Computed values

compound  symmetry  system  functional  remark  result  observed
Ba5Re3O15Br  P63cm  -  the Bethe-Salpeter equation (on r2SCAN's bands)  -  total oscillator strength of the first bright exciton 0.27 per nm³; height of the lowest singlet exciton above the lowest triplet 1133.8 meV; best-polarised oscillator strength of the first bright exciton 0.4 per nm³; binding energy of the lowest singlet exciton by the Bethe-Salpeter equation 1.509 eV; height of the first bright exciton above the lowest singlet 258 meV; separation of the lowest singlet from the first that isn't dark 197 meV  -
defect chalcopyrite mercury gallium selenide  #82  -  G0W0 from r2SCAN  -  least direct gap by G0W0 from r2SCAN 2.13 eV; excess of the least direct gap over the band gap by G0W0 from r2SCAN 0.00 eV  smallest direct gap 1.95 eV (thiogallate, 300 K, optical)
Cs2HgTe2  #72  -  r2SCAN+rVV10  -  density 5.31 g/cm³; cohesive energy 2.42 eV/atom  -
Cs3PtC2  #162  -  DFT-PBEsol  -  magnetic moment 0.00 μB per atom  -
NaCuCl2  #166  -  DFT-r2SCAN  -  magnetic moment 0.00 μB per atom  -
K2GaAlTe4  C2  -  r2SCAN+rVV10  -  volume 35.4 Å³ per atom  -
zirconium silicon telluride (ZrSiTe)  #187  -  r2SCAN+rVV10  -  formation energy -0.74 eV per atom  -
CsMg2BiTe  #107  -  at 0 K, r2SCAN+rVV10  -  largest clamped Pockels coefficient r 2.69 pm/V; largest clamped n³r 33.9 pm/V; clamped n³r over the permittivity along the field in the best direction 3.76 pm/V  -
Y6C2I7  #12  -  r2SCAN+rVV10  -  magnetic moment 0.05 μB per atom  -
Li3(N3)Cl2  #12  -  DFT-r2SCAN  -  formation energy -1.10 eV per atom  -
BaIr2Ge2  #139  -  DFT-r2SCAN  -  phonon-limited resistivity at 300 K 23.9 μΩ cm  -
LiCrSe2  #164  -  r2SCAN, averaged at 300 K  -  mean hole mass 1.46 mₑ  -
Ta2Te  #129  -  r2SCAN+D4  -  volume 21.8 Å³ per atom  -
silver(III) oxide (Ag2O3)  #43  no spin  r2SCAN+D4  -  formation energy -0.08 eV per atom  Ag2O3 (Fdd2): formation enthalpy 33.9 kJ/mol (298 K)
LaRu4Ir4Ga8  #139  -  a learned potential, Reuss's bound at 300 K, on a structure that the potential relaxed and DFT didn't  -  Reuss bulk modulus at 300 K by a learned potential 183.8 GPa  -
Ba2NHI2  #14  -  r2SCAN+rVV10  -  change of the mean refractive index with pressure 28.47 10⁻³ per GPa; largest acousto-optic figure of merit for longitudinal sound 32.9 10⁻¹⁵ s³/kg; largest Brillouin figure n⁷p²/ρv 435.4 10⁻⁹ m² s/kg  -
Na4AuPb  #69  -  DFT-r2SCAN  -  width of the hyperbolic range of photon energy 0.00 eV; chroma C* 10; lightness L* 78; redness a* -6; yellowness b* -8; least plasma energy over polarisations 2.37 eV  -
Ga2Al7  #65  -  DFT-r2SCAN  -  volume 16.3 Å³ per atom  -
cubic tantalum nitride  -  -  DFT-r2SCAN  -  spin polarisation of the current, negative for the minority spin 0.0 %  -
CuAg3Al9  #107  -  r2SCAN+rVV10, from the Fermi surface  -  mean plasma frequency 7.06 eV  -
TmPt2Al  #225  -  DFT-r2SCAN  -  density 14.05 g/cm³; energy above competing phases 192 meV/atom; states at Fermi level 0.42 per eV per atom  -
magnesium metasilicate ilmenite  -  -  DFT-r2SCAN  without LO-TO splitting  highest zone-center phonon 797 cm⁻¹  highest zone-centre phonon 802 cm⁻¹ (powder, 293 K, Raman spectroscopy)
rock-salt NaCl  Fm-3m  -  r2SCAN+rVV10  -  magnetic moment 0.00 μB per atom  -
HfRh2Zn  Fm-3m  -  r2SCAN, for the best-conducting or the mean polarisation  above a zero of ε1 at 0.42 eV that is too damped to count  energy of the lowest plasmon for the best-conducting or the mean polarisation 15.00 eV  -